Calculations on magnesium phosphide (Mg3P2) in Pn-3m, No. 224 with HSE06@PBE yield a theoretical minimum direct band gap of 1.916 eV. Experiment gives Mg3P2 (Ia-3) a band gap of 1.6 eV (approximate value).
With PBE, we obtain for Cu2GaAlSe4 in I-4 a harmonic mean of the directional hole effective masses of 0.215 m₀.
Calculations on sodium cobalt oxide (Na3Co2O4) in Cmcm, No. 63 with PBE+U yield a largest local spin magnetic moment μ_spin of 1.720 Bohr magnetons.
With r2SCAN, we obtain for niobium arsenide (NbAs2) in Pa-3, No. 205 a theoretical energy band gap of 0.00 eV. As measured, NbAs2 (C2/m) has a band gap of 0 eV (a metal, no gap).
Calculations on indium copper oxide (In3Cu5O4) in Pm, No. 6 (at 1.5 GPa) with PBE yield a ρ of 6.288 g/cc, an average nearest-neighbor distance of 1.967 Å, a shortest Cu–X distance (X in the first shell) of 1.832 Å, a distance from copper to the furthest atom in its first coordination sphere of 1.958 Å and a relative volume change of -8.850 %.
Calculations on the Rh-Co-Pt compound RhCoPt2 in C2/m, No. 12 (+2% uniaxial strain along [001]) with PBEsol yield a density of states within about 0.2 eV of the Fermi energy of 1.424 states/eV per atom, an average vF of 2.946 10⁵ m/s, a spin polarization P close to the Fermi level of -15.68 %, a largest local spin magnetic moment μ_spin of 1.992 Bohr magnetons, a strain energy per atom of 5.367 meV per atom and a tension-positive uniaxial stress of 6.018 GPa.
Calculations on cadmium tin selenide (CdSnSe2) in P-6m2, No. 187 (at 6 GPa) with r²SCAN+rVV10 yield a volume of 27.1 Å³ per atom.
Calculations on indium zinc vanadium oxide (InZn4VO7) in P63/mmc, No. 194 with r2SCAN yield a theoretical Eg sampled on the k-grid (possibly larger than the full-zone gap, set to 0 when less than 0.1 eV) of 0.00 eV.
Calculations on strontium ruthenium lead oxide (Sr2RuPbO6) in P4/mmm, No. 123 with MACE-MPA-0 (machine-learned potential) yield a lowest optical phonon frequency at Γ (imaginary shown as negative) of -117.0 cm-1.
With MACE-MPA-0+D3(BJ) (machine-learned potential), we obtain for Si3CO8 in C2/m (remark: without LO-TO splitting) a highest Γ-point phonon frequency of 994 cm-1.
With LDA, we obtain for alpha-Ti in P63/mmc, No. 194 a density of states within about 0.2 eV of the Fermi energy of 1.146 states/eV per atom, an average vF of 2.667 10⁵ m/s and an energy relative to fcc of -52.87 meV per atom.
With PET-OMAD-S (machine-learned potential), we obtain for ordered Mg0.25Cd0.5Zn0.25Te in Pm, No. 6 (at 6 GPa) a volume of 28.6 Å³ per atom.
Calculations on Na2CrGeO5 in P21212 with r2SCAN yield a total magnetic moment per atom of 0.22 Bohr magnetons per atom.
With PBE, we obtain for indium sodium oxide (InNaO) in P4222, No. 93 a density of states within about 0.4 eV of the Fermi energy of 0.290 states/eV per atom.
Calculations on ZrTiNb4N6 in C2 (-0.8% biaxial strain in the (001) plane) with PET-OMAD-S (machine-learned potential) yield a strain energy per atom of 1.625 meV per atom and an average in-plane stress (tensile positive) of -3.120 GPa.
With MACE-MPA-0 (machine-learned potential), we obtain for palladium nickel silicide (PdNiSi4) in R-3m, No. 166 (remark: doubtful: it relaxed to a cell whose proportions differ from the given one's by over 8%; without LO-TO splitting) a highest Γ-point phonon frequency of 307 cm-1.
With PET-OMAD-S (machine-learned potential), we obtain for ordered Mg0.25Zn0.75S0.75Se0.25 in R3m, No. 160 a volume of 20.8 Å³ per atom.
Calculations on ruthenium cobalt nickel germanide (RuCoNiGe6) in C2, No. 5 with PBEsol yield an a of 6.974 Å, a unit cell dimension b of 12.14 Å, a length of lattice vector c of 4.005 Å, a ρ of 7.829 g/cc and an average nearest-neighbor distance of 2.437 Å.
With SevenNet-l3i5 (machine-learned potential), we obtain for indium aluminum arsenide (InAl2As3) in P3m1, No. 156 (+1.6% uniaxial strain along [0001]) a lowest optical phonon frequency at Γ (imaginary shown as negative) of 52.44 cm-1.
With PBEsol, we obtain for Pb3SiO in Pm-3m, No. 221 a lowest optical phonon frequency at Γ (imaginary shown as negative) of -77.88 cm-1.
With SevenNet-0 (machine-learned potential), we obtain for Sn2CGe in R3m (-1.5% biaxial strain in the (10-10) plane, other dimensions held) a strain energy per atom of 4.915 meV per atom and an average in-plane stress (tensile positive) of -2.551 GPa.
Calculations on strontium titanium tin oxide (Sr2TiSnO6) in I4/m, No. 87 (+1.6% uniaxial strain along [100]) with rigid-ion Morse (force field) (remark: doubtful: this method may have relaxed the cell to another structure than the given one; without LO-TO splitting) yield a highest Γ-point phonon frequency of 862 cm-1.
With PBEsol, we obtain for LaYO3 in P3m1 (at 10 GPa) an a of 3.732 Å, a length of lattice vector c of 5.665 Å, a ρ of 6.704 g/cc and an average nearest-neighbor distance of 2.270 Å.
With r²SCAN+rVV10, we obtain for ZnSnGe2O4 in Cm a theoretical energy band gap of 1.40 eV.
With MACE-MPA-0 (machine-learned potential), we obtain for zinc-blende NbN a formation enthalpy of -0.77 eV/atom. When NbN (phase not stated) is measured, the formation enthalpy is -235.1 kJ/mol (298 K).
Calculations on the Co-Ag-Al compound CoAgAl2 in P4/mmm, No. 123 (-2.4% biaxial strain in the (001) plane) with LDA yield a total magnetic moment per atom of 0.00 Bohr magnetons per atom.
Calculations on RhNi in R-3m (on the lattice of CoNi) with PBEsol yield an average nearest-neighbor distance of 2.443 Å and an average distance from the Rh site to its 12 nearest neighbors of 2.449 Å.
Calculations on platinum lithium germanide (PtLiGe2) in Pnnm, No. 58 with PBE (remark: doubtful: it includes the strain energy of another functional's geometry) yield a formation enthalpy of -0.34 eV/atom.
Calculations on 4H-SiC (-2.4% biaxial strain in the (0001) plane, other dimensions held) with PBE yield a CBM effective mass of 0.35 m₀. Experiment gives unstrained SiC (4H, P63mc) an electron mass of 0.36 m_e (300 K).
Calculations on ordered ZrSe0.75S0.25 in Pm-3m, No. 221 with WC (remark: doubtful) yield a density of states within about 0.2 eV of the Fermi energy of 0.807 states/eV per atom.
With LAK, we obtain for rutile IrO2 a density of states within about 0.2 eV of the Fermi energy of 0.514 states/eV per atom.
With SevenNet-0 (machine-learned potential), we obtain for the Ni-Cu compound Ni2Cu5 in R-3m, No. 166 a bulk modulus of 153 GPa.